Simulation summary

RuS2 (space group P63/mmc) by hybrid DFT (HSE06) => calculated electronic band gap 0.00 eV [measured: RuS2 (pyrite, Pa-3): band gap 1.25 eV (n-type)]
HfEuO2Cl2 (space group P4mm) by DFT (PBEsol) => calculated electronic band gap 0.00 eV
Ni6CoMn (space group P4/mmm), ε_biax = +1.6% in the (001) plane, all other strains zero by optB88-vdW => calculated electronic band gap 0.00 eV
CuS (space group P42/mmc), biaxially strained by +3% in the (001) plane by PBEsol+D3(BJ) => calculated electronic band gap 0.00 eV
1T-PtS2, constrained to the PtSe2 lattice by DFT (r2SCAN) => calculated electronic band gap 0.32 eV [measured: unstrained PtS2 (P-3m1): band gap 0.95 eV]
In2Ga2SSe3 (space group P3m1), +2% biaxial strain in the (0001) plane, other dimensions held by PBE+D3(BJ) => calculated electronic band gap 0.26 eV
CaBr2 (space group P42/mnm), constrained to the CaCl2 lattice by HSE06@PBE => calculated electronic band gap 5.81 eV
ordered HgS0.5Se0.5 (space group P-4m2), constrained to the Cd2SSe lattice by hybrid DFT (HSE06) => calculated electronic band gap 0.16 eV
Nb2SrPb3O9 (space group P-3m1) by DFT (PBE) => calculated electronic band gap 2.66 eV
ordered KTa0.5Nb0.5O3 (space group P4/mmm), biaxially strained by -1% in the (001) plane by DFT (PBEsol) => calculated electronic band gap 1.60 eV [measured: unstrained KTa0.5Nb0.5O3 (alloy): band gap 3.6 eV]
tetragonal WO3 (space group P4/ncc), +2.4% biaxial strain in the (001) plane by PBE0@PBE => calculated electronic band gap 2.81 eV [measured: unstrained WO3 (P21/c): band gap 2.7 eV (indirect)]
TaAu3S2Te2 (space group Cmm2) by HSE06@PBE => calculated electronic band gap 1.41 eV
anti-CdI2-type Ta2C, biaxially strained by -1% in the (0001) plane by DFT (PBEsol) => calculated electronic band gap 0.00 eV [measured: unstrained Ta2C (P-3m1): band gap 0 eV (a metal, no gap)]
8H-SiC (space group P63mc) by BLYP => calculated electronic band gap 2.09 eV [measured: band gap 2.86 eV (8H, indirect, exciton gap)]
rutile SnO2, ε_biax = +1.6% in the (001) plane, all other strains zero by HSE06@PBE => calculated electronic band gap 2.53 eV [measured: SnO2 (P42/mnm): band gap 3.5 eV (n-type electrode)]
PtSnS2Se2 (space group Pm), biaxially strained by +4.5% in the (001) plane by PBE+D3(BJ) => calculated electronic band gap 0.00 eV
SnAuMgAg (space group F-43m), at 3 GPa by DFT (PBEsol) => calculated electronic band gap 0.00 eV
SnSi2O6 (space group C2), uniaxial strain ∥ [100]: -1.5%, transverse dimensions constant by PBE0@PBE => calculated electronic band gap 5.86 eV
AlGaO3 (space group R-3c) by HSE06@PBE => calculated electronic band gap 4.51 eV [measured: AlGaO3 (alloy, R-3c): band gap 6.45 eV (film, XPS energy-loss onset)]
B20 CoGe by PBEsol0 => calculated electronic band gap 0.00 eV [measured: band gap 0 eV (metallic, no gap)]
ordered Mo0.75W0.25S2 (space group Imm2), uniaxial [100] strain of +1.5% by DFT (r2SCAN) => calculated electronic band gap 0.88 eV
L11 PtPd by DFT (PBEsol) => calculated electronic band gap 0.00 eV
ordered WSe1.5Te0.5 (space group Pmm2) by optB88-vdW => calculated electronic band gap 0.82 eV
MnMgTe2 (space group Pmn21) by DFT (LDA) (remark: not the ground state) => calculated electronic band gap 0.38 eV
BiMg (space group P-6m2), ε_biax = +2% in the (0001) plane, all other strains zero by DFT (r2SCAN) (remark: doubtful: it relaxed to a cell whose proportions differ from the given one's by over 8%) => calculated electronic band gap 0.00 eV
Sr2MoCrO6 (space group P4/mmm), +2% biaxial strain in the (001) plane, other dimensions held by DFT (PBE) (remark: not the ground state) => calculated electronic band gap 0.00 eV
NbWAlC (space group P-6m2), at 8 GPa by DFT (PBEsol) => calculated electronic band gap 0.00 eV
ordered Hf0.5Zr0.25Ti0.25O2 (space group Pmm2), at 4.5 GPa by HSEsol => calculated electronic band gap 4.31 eV
CuInS2 (space group P3m1) by MS2 => calculated electronic band gap 0.00 eV [measured: CuInS2 (I-42d): band gap 1.53 eV (bulk)]
WMoO4 (space group P-6m2), -1% uniaxial strain along [1-100] by GW (G₀W₀@PBEsol) => calculated electronic band gap 1.33 eV
hexagonal GeSb4Te7 (space group P-3m1), -2.4% biaxial strain in the (0001) plane, other dimensions held by DFT (PBE) (remark: doubtful: the gap is so narrow that the bands may be crossed or inverted) => calculated electronic band gap 0.13 eV [measured: GeSb4Te7 (amorphous): optical gap 0.5 eV (film, optical transmission)]
MgZnIn4O8 (space group F-43m) by HSE06@PBE => calculated electronic band gap 3.14 eV